According to HSE, the (010) surface of alpha-lead dioxide in Pbcn (8.9 Å film) has a calculated E_gap of 1.4 eV. As measured, bulk PbO2 (β, P42/mnm) has an optical gap of 1.7 eV. At the HSE level, the (100) surface of tetragonal HfCoSi in I4/mmm (3.7 Å film) shows a calculated E_gap of 0.0 eV. At the PBEsol+DMFT level, Mn3Re3Cd2Ge4 in Cmmm shows a calculated E_gap of 0.0 eV. According to HSE, trigonal Nb2Mo2Co3 in P3m1 has a calculated E_gap of 0.0 eV. According to r²SCAN+D3(BJ)-ATM, the (100) surface of monoclinic HfTi4MoN6 in C2/m (13.6 Å film) has a calculated E_gap of 0.0 eV. According to HSE, ThCuAsO in P4/nmm has a calculated E_gap of 0.0 eV. At the HSE level, a (111)-oriented slab of La6In2N (about 12 Å thick (on the ordered crystal's own axes), with Tl for the outermost In) shows a calculated E_gap of 0.0 eV. According to HISS, the (101) surface of tetragonal Pt4AgCu5 in P4/mmm (10.8 Å film) has a calculated E_gap of 0.0 eV. At the GGA-PBEsol level, the (100) surface of Cu2Sb-type manganese aluminum germanide in P4/nmm (3.8 Å film) shows a calculated E_gap of 0.0 eV. Experiment gives bulk MnAlGe (P4/nmm) a band gap of 0 eV (metallic, no gap). At the HISS level, a sheet of Nb2Sn3S6Se4 in Cm (2 layers) shows a calculated E_gap of 0.5 eV. At the GW (G₀W₀@r²SCAN) level, the (010) surface of SiS2 in Pna21 (11.6 Å film) shows a calculated E_gap of 5.0 eV. At the r²SCAN level, tetragonal CoNi4Si10 in I4/m shows a calculated E_gap of 0.0 eV. According to HSE, rhombohedral PdAu2 in R-3m has a calculated E_gap of 0.0 eV. According to HSE, Sc3Ru2Ir in P-3m1 has a calculated E_gap of 0.0 eV. At the GGA-PBEsol level, the (110) surface of La5Au in P4/mmm (10.5 Å film) shows a calculated E_gap of 0.0 eV. According to vdW-DF2, orthorhombic Rb2AgVSe4 in Fddd has a calculated E_gap of 1.0 eV. According to HSE06+D3, a 2D sheet of orthorhombic silicon monosulfide in Cmc21 (4 layers) has a calculated E_gap of 0.9 eV. At the HSE level, the (100) surface of tetragonal FeCo2Pt in I-4m2 (5.4 Å film) shows a calculated E_gap of 0.0 eV. At the HSE level, the (010) surface of monoclinic Ba2CN2Br2 in C2/m (9.2 Å film) shows a calculated E_gap of 4.0 eV. At the HSE level, the (100) surface of monoclinic Sr4BiBr5 in C2/m (9.2 Å film) shows a calculated E_gap of 2.1 eV. At the HSE level, Nb4Co3IrPb4 in P-43m shows a calculated E_gap of 1.0 eV. At the optB88-vdW level, monoclinic Al3InGa4P6Sb2 in Pm shows a calculated E_gap of 0.0 eV. According to HISS, tetragonal Mg2Hg4MnZnTe8 in I-42m has a calculated E_gap of 1.4 eV. At the r²SCAN0 level, monoclinic CuAgSiSSe2 in P21 shows a calculated E_gap of 2.9 eV.